Computed values

When InSc2Al4N7 (space group R3m, no. 160) (fixed InGa2Al4N7 cell) is calculated with HSE06, the theoretical lowest direct bandgap is 2.981 eV.
When TaVSi (space group P4/nmm, no. 129) is calculated with MS-B86bl, the ΔHf is -0.56 eV per atom.
When beta-GaS (space group P63/mmc) is calculated with r2SCAN0, the theoretical energy gap is 3.39 eV. Experiment gives GaS (P63/mmc) a band gap of 2.5 eV.
We ran HSE12s on Ti2CoAl4 (space group Cm) and found that its theoretical energy gap is 0.00 eV.
When SnGeSi7C3 (space group Cm) (-3% biaxial strain in the (001) plane) is calculated with r2SCAN, the distance from C to its farthest first-shell neighbor is 2.114 Å and the out-of-plane strain ε⊥ for the (001) orientation is 2.185 %.
When a 2D form of InC12 (fixed LiC12 cell) is calculated with r2SCAN, the mean nearest-neighbour distance is 1.600 Å, the out-of-plane distance between the outermost atoms is 6.765 Å and the mean In-site bond distance (CN = 12) is 3.671 Å.
We ran HSE06 on Ni2CuSn (space group Fm-3m, no. 225) and found that its mean density of states in a window of roughly ±0.2 eV centred on EF is 0.369 states/eV per atom and its Fermi-surface average of vF is 9.108 10⁵ m/s.
When Pd2Sn3Pb (space group Pn-3m, no. 224) is calculated with LDA (VWN) (remark: doubtful), the mean density of states in a window of roughly ±0.4 eV centred on EF is 0.402 states/eV per atom.
We ran vdW-DF3-opt1 on ZnMoO4 (space group I41/a) and found that its volume is 11.0 A^3/atom. As measured, ZnMoO4 (P-1) has a volume of 14.27 Å³/atom (diffraction).
We ran r2SCAN on In3Al3P2As4 (space group P3m1, no. 156) (+1.5% (0001) biaxial strain, out-of-plane dimension fixed) and found that its reciprocal of the direction-averaged inverse hole effective mass is 0.200 m_e, its E_strained − E_unstrained is 5.594 meV atom⁻¹ and its mean in-plane stress (negative in compression) is 2.368 GPa.
We ran r2SCAN on Sr2Pd3CuBi4 (space group P-4m2) (-2.4% uniaxial strain along [100], other dimensions held) and found that its mean density of states in a window of roughly ±0.2 eV centred on EF is 0.422 states/eV per atom, its E_strained − E_unstrained is 3.314 meV atom⁻¹ and its uniaxial normal stress (compression negative) is -2.030 GPa.
When FeMnSe3 (space group Cmc21) is calculated with r2SCAN, the mean density of states in a window of roughly ±0.2 eV centred on EF is 0.480 states/eV per atom, the spin polarization P close to the Fermi level is 8.01 % and the largest on-site spin moment is 3.289 μB.
We ran r2SCAN+rVV10 on La4HF3Cl8 (space group Imm2, no. 44) (under an applied pressure of 1.5 GPa) and found that its theoretical energy gap is 4.45 eV.
We ran PBEsol on Zr8Ir5RhPd2 (space group Cm) and found that its theoretical energy gap is 0.00 eV.
We ran r2SCAN on C16H16N2Se4 (space group P-1) (remark: doubtful: it includes the strain energy of another functional's geometry) and found that its ΔHf is 0.03 eV per atom.
When Sn8S3Se4Te (space group P4/mmm, no. 123) is calculated with PET-OMat-S (machine-learned potential) (remark: without LO-TO splitting), the highest optical phonon frequency at Γ is 196 cm^-1.